Eu3PBi (P-6m2, No. 187) was studied in PET-OMat-S (machine-learned potential), where its bulk modulus equals 27 GPa.
Within PET-OMat-S (machine-learned potential), 24R-carborundum (+0.75% strain applied along the [11-20] axis) is found to have a volume of 10.5 Å³ per atom. As measured, unstrained SiC (24-layer polytype, R3m) has a volume of 10.37 Å³/atom (diffraction).